Calculations on PbAlAsSe [P4/mmm, no. 123] with DFT-PBE yield a bulk modulus of 57 GPa. Calculations on B2 FeTi with DFT-PBEsol (remark: doubtful) yield a density of states within about 0.2 eV of the Fermi level of 0.296 states/eV per atom. Calculations on MgZnO2 [Cm] (at 12 GPa) with mBJ yield a hole mass (harmonic mean over directions) of 1.732 m_e. Calculations on ordered Cd0.5Zn0.5SnO3 [R3, no. 146] (ordered, space group R3, 77% unlike pairs) with MACE-MPA-0+D3(BJ) (machine-learned potential) yield a volume of 12 Å³ per atom. With WC, we obtain for MnFe2CoNi8 [Pmm2, no. 25] (remark: doubtful: it includes the strain energy of another functional's geometry) a formation energy of -0.1 eV per atom. In the lab, Ba2CoMoO6 (Fm-3m) shows an ordered moment of 2 μB (for Co, 4 K, neutron diffraction). With DFT-PBE, we obtain for double perovskite Ba2CoMoO6 (remark: doubtful) a largest spin moment on one atom of 2.605 μB. With DFT-r2SCAN, we obtain for ordered Ta0.5Nb0.5Ru3 [P4/mmm, no. 123] a density of states within about 0.2 eV of the Fermi level of 1.099 states/eV per atom. With vdW-DF-cx, we obtain for Cu2GaScO4 [P-3m1, no. 164] a lowest optical phonon at the zone centre (negative if imaginary) of 41.82 cm⁻¹. Calculations on Hf3Si3N8 [P-6, no. 174] with DFT-PBE yield a volume of 14 Å³ per atom. Calculations on ordered Sn0.25Si0.25Ge0.5 [P-4m2, no. 115] with DFT-r2SCAN yield a lowest optical phonon at the zone centre (negative if imaginary) of 52.11 cm⁻¹. Calculations on In2YAlN4 [I-4, no. 82] with DFT-r2SCAN (remark: doubtful) yield a hole mass (harmonic mean over directions) of 2.127 m_e. Calculations on ordered GeZr0.5Ti0.5O3 [I4mm, no. 107] with MACE-MPA-0 (machine-learned potential) yield a volume of 14 Å³ per atom.